DFT results

Formula	Space group	Case	experiment	Theory	Remark	Result
Al3Cu3Ru	No. 160	under uniaxial strain of -1% in the [11-20] direction	-	HISS	-	atomic volume 14 A^3/atom
InCs2I5	No. 123	-	-	PET-OMat-S (machine-learned potential)	without LO-TO splitting	highest optical phonon frequency at Γ 139 cm^-1
ScMn2B6	Immm	spins alternating (110) planes	-	DFT (r2SCAN)	-	atomic volume 9 A^3/atom
InSbS2	No. 12	-	-	PET-OMat-S (machine-learned potential)	-	ΔEf -0.4 eV atom⁻¹
FeTlCl6	No. 148	parallel magnetic moments	-	DFT (PBEsol)	-	lattice parameter a 6.172 Å; lattice parameter c 16.87 Å; mass density 4.232 g cm⁻³; mean nearest-neighbour distance 2.395 Å
Na2SO3	No. 14	in the Ag2SO3 lattice	-	DFT (PBEsol)	-	theoretical minimum vertical band gap 5.091 eV
CS2	No. 136	0.5 GPa	-	DFT-LDA	doubtful	hole effective mass (harmonic mean over directions) 0.810 m0
C4Cl6	No. 166	4.5 GPa	-	DFT-LDA	-	atomic volume 17 A^3/atom
COS	R3m	-	-	LC-ωPBE	-	theoretical minimum vertical band gap 11.93 eV
LiN3	No. 166	-	-	HSEsol	-	theoretical energy gap 4.8 eV
H4CrO2Cl2	No. 12	parallel magnetic moments	-	OFR2	doubtful: the cell isn't fully relaxed	theoretical energy gap 0.6 eV
CaPb3Ge2O8	C2	-1% uniaxial strain along [010]	-	DFT (PBEsol)	-	electron effective mass m* 1.27 m0
AlAuTi	No. 194	+1.5% (10-10) biaxial strain	-	r2SCAN+SOC	-	D(E) averaged from about 0.2 eV below to about 0.2 eV above EF 0.878 states/eV per atom; ΔE vs. the undeformed cell 5.418 meV/atom; mean in-plane normal stress in the tension-positive convention 3.523 GPa
kesterite ZnCu2SiS4	No. 82	-	-	DFT (r2SCAN)	-	elastic stiffness coefficient c33 119.4 GPa; elastic stiffness coefficient c44 51.92 GPa; Poisson's ratio (Voigt–Reuss–Hill average) 0.307; polycrystalline longitudinal sound velocity 5.844 km/s; polycrystalline shear wave velocity 3.082 km/s; θD from elastic constants 391.4 K
Sn3NiEu	No. 107	+0.8% (001) biaxial strain	-	PET-OMat-S (machine-learned potential)	-	atomic volume 25 A^3/atom
KTaO3	Pm-3m	+2% biaxial strain in the (110) plane, other dimensions held	unstrained KTaO3 (Pm-3m): smallest direct gap = 4.35 eV (single crystal, spectroscopic ellipsometry)	DD-PBE0	-	theoretical minimum vertical band gap 4.091 eV